DFT results

WMo [No. 65], -3% biaxial strain parallel to (001) | PBEsol | a-axis lattice constant 3.044 Å | cell length b 4.312 Å | c-axis length 4.561 Å | mass density 15.52 g cm⁻³ | mean nearest-neighbour distance 2.639 Å | minimum distance from Mo to its nearest neighbors 2.639 Å
Sc$_{2}$Ge$_{2}$Te$_{5}$ [No. 164] | rev-vdW-DF2 | a-axis lattice constant 4.169 Å | c-axis length 17.07 Å | mass density 5.645 g cm⁻³ | mean nearest-neighbour distance 2.915 Å
europium telluride [No. 225] | PBEsol | a-axis lattice constant 6.373 Å | mass density 7.174 g cm⁻³ | mean nearest-neighbour distance 3.186 Å | minimum distance from Eu to its nearest neighbors 3.186 Å | longest Eu–X distance (X = first-shell neighbor) 3.186 Å; vs expt.: a = 6.6 Å (NaCl type, 298 K), density 6.48 g/cm³
Nb$_{3}$V$_{2}$Ni$_{13}$ [No. 65] | PBE | a-axis lattice constant 3.622 Å | cell length b 33.64 Å | c-axis length 3.590 Å
Ce2CoAgIn [Pmc21], +2% biaxial strain in the (100) plane | PBE | a-axis lattice constant 3.666 Å | cell length b 7.871 Å | c-axis length 8.031 Å | mass density 8.052 g cm⁻³ | mean nearest-neighbour distance 2.756 Å | minimum distance from Co to its nearest neighbors 2.619 Å
tin disulfide, 2D sheet | PBEsol | a-axis lattice constant 3.644 Å | mean nearest-neighbour distance 2.570 Å | z$_{max}$ − z$_{min}$ of the atomic positions 2.950 Å | minimum distance from Sn to its nearest neighbors 2.570 Å | longest Sn–X distance (X = first-shell neighbor) 2.570 Å
SnGeSi$_{6}$ [No. 111], uniaxial strain ε = +2.25% along [110] | PBE | a-axis lattice constant 5.703 Å | c-axis length 5.605 Å | mass density 3.278 g cm⁻³ | mean nearest-neighbour distance 2.428 Å | minimum distance from Ge to its nearest neighbors 2.441 Å | longest Ge–X distance (X = first-shell neighbor) 2.459 Å
Co$_{3}$Ni$_{4}$Cu$_{3}$ [No. 156], -2% biaxial strain parallel to (0001) | PBEsol | a-axis lattice constant 2.418 Å | c-axis length 20.48 Å | mass density 9.646 g cm⁻³ | mean nearest-neighbour distance 2.414 Å | minimum distance from Co to its nearest neighbors 2.398 Å | longest Co–X distance (X = first-shell neighbor) 2.533 Å
Sn$_{4}$Ge$_{3}$Si$_{5}$ [No. 8], +1% biaxial strain parallel to (010) | LDA | a-axis lattice constant 11.48 Å | cell length b 4.083 Å | c-axis length 13.83 Å | mass density 4.268 g cm⁻³ | mean nearest-neighbour distance 2.441 Å | minimum distance from Si to its nearest neighbors 2.315 Å
La$_{4}$TiCr$_{2}$O$_{12}$ [No. 148] | PBE+U | a-axis lattice constant 5.543 Å | c-axis length 26.35 Å
SnGeO4 [P-421m] | PBE | a-axis lattice constant 4.660 Å | c-axis length 6.163 Å | mass density 6.337 g cm⁻³ | mean nearest-neighbour distance 1.946 Å
double perovskite Sr$_{2}$CaWO$_{6}$ [No. 14] | PBEsol | a-axis lattice constant 5.736 Å | cell length b 5.873 Å | c-axis length 9.965 Å | mass density 5.979 g cm⁻³ | mean nearest-neighbour distance 2.078 Å | ∠(a, c) of the conventional cell 125.0 °; vs expt.: a = 5.77, b = 5.854 Å (powder X-ray diffraction, on the paper's own axes)
ScPb$_{2}$TaO$_{6}$ [No. 25] | r²SCAN | a-axis lattice constant 4.024 Å | cell length b 8.140 Å | c-axis length 4.218 Å | mass density 8.850 g cm⁻³ | mean nearest-neighbour distance 2.050 Å | minimum distance from Ta to its nearest neighbors 1.851 Å
BaPbAsI [No. 25] | PBE | a-axis lattice constant 4.503 Å | cell length b 5.457 Å | c-axis length 8.381 Å | mass density 4.405 g cm⁻³ | mean nearest-neighbour distance 3.063 Å
α-stannous pyrophosphate, -0.5% biaxial strain parallel to (001) | PBEsol | a-axis lattice constant 5.178 Å | cell length b 9.660 Å | c-axis length 7.259 Å | mass density 4.139 g cm⁻³ | mean nearest-neighbour distance 1.639 Å | minimum distance from O to its nearest neighbors 1.520 Å; vs expt.: unstrained Sn2P2O7 (phase not stated): density 4.009 g/cm³ (amorphous powder)
AuSbAsCl [No. 156], under an applied pressure of 2 GPa | PBE+D3(BJ) | a-axis lattice constant 3.665 Å | c-axis length 22.54 Å | mass density 8.150 g cm⁻³ | mean nearest-neighbour distance 2.728 Å | minimum distance from As to its nearest neighbors 2.601 Å | longest As–X distance (X = first-shell neighbor) 2.821 Å